DFT results

Li₈HfO₆ (space group #148), -2.4% biaxial strain in the (11-20) plane by PET-OMAD-S+D3(BJ) (machine-learned potential) -> volume 8.1 Å³ per atom
HfVTiN₃ (space group #164), P-3m1 order with 33% unlike pairs by GGA-PBEsol -> computed band gap 0.00 eV
BaTi₂O₅ (space group #5) by GGA-PBEsol -> mean electron mass 1.00 electron masses
ZrTaAlC (space group #164), on the lattice of TiTaAlC by DFT-LDA -> density of states within about 0.2 eV of the Fermi level 0.353 states/eV per atom
Cd₃ZnS₂Se₂ (space group #6) by HSE06@PBE -> computed smallest direct gap 1.791 eV
6H-ZnS, started as P63mc (form 2) by r2SCAN meta-GGA (remark: doubtful: it includes the strain energy of another functional's geometry) -> energy relative to the P63mc (form 1) structure -0.40 meV/atom
CdSnNAs (space group #160) by PET-OMAD-S (machine-learned potential) -> energy of formation 0.32 eV per atom
Si₂CGe (space group #31), -0.75% biaxial strain in the (001) plane by GGA-PBEsol -> lattice constant a 3.353 Å, lattice constant b 7.123 Å, lattice constant c 4.908 Å, density 3.990 g/cm³, mean distance to the nearest neighbour 2.017 Å, shortest distance from C to its first shell of neighbours 1.906 Å
1T-PtS₂, on the lattice of PtSe2 by DFT-LDA (remark: without LO-TO splitting) -> top optical phonon 305 cm⁻¹ [lab value: PtS2 (P-3m1): highest zone-centre phonon = 343 cm⁻¹ (film, Raman)]
BaCd2Sb2 (space group P-3m1) by GGA-PBEsol (remark: doubtful) -> density of states within about 0.2 eV of the Fermi level 0.034 states/eV per atom
ZnSiN₂ (space group #160), at 10 GPa by GGA-PBEsol -> computed band gap 0.88 eV
D019 YAl₃ (space group #194) by RPBE (remark: without LO-TO splitting) -> top optical phonon 321 cm⁻¹
Zn₅S₃Se₂ (space group #160) by PBEsol+D3 -> energy of formation -0.69 eV per atom
TaV₃O₈ (space group #65) by GGA-PBE (remark: doubtful) -> energy of formation -2.51 eV per atom
CaAu₂ZrS₄ (space group #7) by SevenNet-l3i5 (machine-learned potential) -> volume 23.7 Å³ per atom
SnGeSiO₆ (space group #9) by SevenNet-0 (machine-learned potential) -> bulk modulus 81 GPa
BaMnO₃ (space group #186), +0.75% biaxial strain in the (0001) plane by WC -> net moment 0.60 μB per atom
Ge₅SnN₈ (space group #6), -1% biaxial strain in the (100) plane by r2SCAN meta-GGA -> volume 12.8 Å³ per atom
Hf₂GeSiO₈ (space group #82), +1.5% biaxial strain in the (110) plane by HSE06@PBE -> computed smallest direct gap 6.425 eV
Zn2Al2O5 (space group P63/mmc), -3% biaxial strain in the (10-10) plane by SevenNet-l3i5 (machine-learned potential) -> volume 10.3 Å³ per atom
Sc₃AlGaN₅ (space group #44), +2.25% biaxial strain in the (010) plane, other dimensions held by r2SCAN meta-GGA -> energy relative to the unstrained cell 16.96 meV/atom, mean in-plane stress, positive in tension 10.89 GPa
In₄Ga₂N₃As₃ (space group #8) by PET-MAD-S 1.6 (machine-learned potential) -> shear modulus (Hill average) 38.81 GPa, Young's modulus (Hill average) 101.9 GPa, Poisson's ratio (Hill average) 0.313, Vickers hardness (empirical estimate) 5.861 GPa, longitudinal speed of sound in a polycrystal 4.819 km/s, transverse speed of sound in a polycrystal 2.515 km/s
HfB (space group #225), on the lattice of HfC by GGA-PBEsol (remark: without LO-TO splitting) -> top optical phonon 559 cm⁻¹
Ca₂CuO₂Cl₂ (space group #139), -1.2% biaxial strain in the (001) plane by PET-OMAD-S (machine-learned potential) -> volume 15.5 Å³ per atom [lab value: unstrained Ca2CuO2Cl2 (I4/mmm): volume = 15.99 Å³/atom (diffraction)]
Al₈NAs₄Sb₃ (space group #156), at 1 GPa by DFT-LDA -> computed band gap 0.00 eV
SnCuO₂ (space group #129) by DFT-LDA -> density of states within about 0.2 eV of the Fermi level 0.382 states/eV per atom
Mo₄S₃Se₂Te₃ (space group #6) by PBE+D3(BJ) -> energy of formation -0.65 eV per atom
TcN (space group F-43m) by vdW-DF2 -> energy of formation -0.20 eV per atom
FeIn₂O₄ (space group #74) by r2SCAN meta-GGA -> largest spin moment on one atom 3.730 μB
YScAlN3 (space group P3m1) by GGA-PBE -> energy of formation -1.46 eV per atom
Ga₂AlN₃ (space group #156) by PBE0@PBE -> computed band gap 4.07 eV [lab value: Ga2AlN3 (alloy, P63mc): band gap = 4.09 eV (film, photoluminescence peak)]
CaV₂F₈ (space group #139) by r2SCAN meta-GGA -> net moment 0.36 μB per atom